When unstrained MgSiO3 (R-3) is measured, the volume is 8.75 Å³/atom (diffraction). When ilmenite-type magnesium metasilicate (-1% uniaxial strain along [0001]) is calculated with PBEsol, the average volume per atom is 8.8 A^3/atom.
We ran CHGNet 0.3.0 (machine-learned potential) on Re₂WMoO₁₂ in P4mm (+1.6% biaxial strain in the (001) plane) and found that its average volume per atom is 14.4 A^3/atom.
In the lab, Ag (Fm-3m) shows a volume of 16.87 Å³/atom (diffraction). When face-centered cubic silver is calculated with PBE, the average volume per atom is 17.8 A^3/atom.
We ran PBE on Ti₂VCN₂ in C2/m (C2/m order) and found that its average volume per atom is 9.5 A^3/atom.
We ran PBE on Na2OsS4 in P-62m and found that its average volume per atom is 20.6 A^3/atom.
When Ru₃NiPt₂Al₆ in Cmmm is calculated with PBEsol, the average volume per atom is 13.3 A^3/atom.
When Nb (Im-3m) is measured, the volume is 18.56 Å³/atom (diffraction). When hexagonal close-packed niobium is calculated with revPBE, the average volume per atom is 18.9 A^3/atom.
When CoFeNi₂ in Pmmm is calculated with MACE-MPA-0 (machine-learned potential) (remark: not the ground state), the average volume per atom is 11.2 A^3/atom.
We ran PET-OMat-S (machine-learned potential) on Zn₄S₃Se in P3m1 (+2% uniaxial strain along [11-20]) and found that its average volume per atom is 21.2 A^3/atom.
When PtRu₃GeSi₃ in Pm is calculated with MACE-MPA-0 (machine-learned potential), the average volume per atom is 14.4 A^3/atom.
When ZnHgSSe in Pmm2 (-3% biaxial strain in the (001) plane) is calculated with revPBE, the average volume per atom is 25.2 A^3/atom.
When AuCuSb in P4/nmm is calculated with PBE, the average volume per atom is 19.7 A^3/atom.
When BaCaIr₂O₆ in P4/mmm (at 3 GPa) is calculated with PET-MAD-S 1.6 (machine-learned potential), the average volume per atom is 12.3 A^3/atom.
We ran r2SCAN on GeSi5 in I-4m2 (-0.75% biaxial strain in the (001) plane) and found that its average volume per atom is 20.3 A^3/atom.
We ran r2SCAN on Y₃Si₆N₁₁ in P4bm (at 9 GPa) and found that its average volume per atom is 11.2 A^3/atom.
We ran SevenNet-l3i5 (machine-learned potential) on FeCoC2O6 in R-3 (-2.4% biaxial strain in the (0001) plane) and found that its average volume per atom is 9.7 A^3/atom.
We ran revPBE on Al₂PAs in R3̄m and found that its average volume per atom is 17.7 A^3/atom.
We ran MACE-MPA-0 (machine-learned potential) on KSb2 in C2/m and found that its average volume per atom is 39.3 A^3/atom.
When ScGaN2 in R-3m (+0.5% biaxial strain in the (0001) plane) is calculated with PBE, the average volume per atom is 10.7 A^3/atom.
When RbF (Fm-3m) is measured, the volume is 22.43 Å³/atom (diffraction). When B1 rubidium fluoride is calculated with PBEsol, the average volume per atom is 22.0 A^3/atom.
In experiments on BP (F-43m), the volume is 11.77 Å³/atom (diffraction). We ran GFN1-xTB (tight binding) on wurtzite BP in P63mc and found that its average volume per atom is 12.0 A^3/atom.
When HfZrWC in P6̄m2 (-2% uniaxial strain along [0001]) is calculated with r2SCAN, the average volume per atom is 16.2 A^3/atom.
In experiments on ScN (Fm-3m), the volume is 10.94 Å³/atom (diffraction). When cubic scandium nitride is calculated with LDA, the average volume per atom is 10.9 A^3/atom.
We ran MACE-MPA-0 (machine-learned potential) on LaScNb₂O₈ in I4̄ (-3% uniaxial strain along [001]) and found that its average volume per atom is 12.8 A^3/atom.
We ran LDA on Co₂Pd in P3̄m1 (-0.75% biaxial strain in the (0001) plane) and found that its average volume per atom is 11.5 A^3/atom.
We ran MACE-MPA-0 (machine-learned potential) on In₂Ga₂AlAs₅ in R3m (R3m order with 21% unlike pairs) and found that its average volume per atom is 26.0 A^3/atom.
We ran PBEsol on Ru2IrNi2Al5 in P4mm and found that its average volume per atom is 12.7 A^3/atom.
As measured, unstrained Se (P3121) has a volume of 27.26 Å³/atom (diffraction). We ran SevenNet-l3i5+D3(BJ) (machine-learned potential) on Se (selenium) in P3₁21 (-1.6% biaxial strain in the (0001) plane) and found that its average volume per atom is 24.8 A^3/atom.
When RbO4Cl (Pnma) is measured, the volume is 16.82 Å³/atom (diffraction). When RbO₄Cl in Cmcm is calculated with MACE-MPA-0 (machine-learned potential), the average volume per atom is 20.6 A^3/atom.
When Co2ZrSnH6 in Amm2 is calculated with PET-OMat-S (machine-learned potential), the average volume per atom is 8.7 A^3/atom.
We ran MACE-MPA-0 (machine-learned potential) on MgCdZn2O4 in I4/mmm and found that its average volume per atom is 11.1 A^3/atom.
Experiment gives Ni3Pb2S2 (R-3m) a volume of 17.51 Å³/atom (diffraction). When Ni3Pb2S2 in R-3m is calculated with SevenNet-0 (machine-learned potential), the average volume per atom is 18.2 A^3/atom.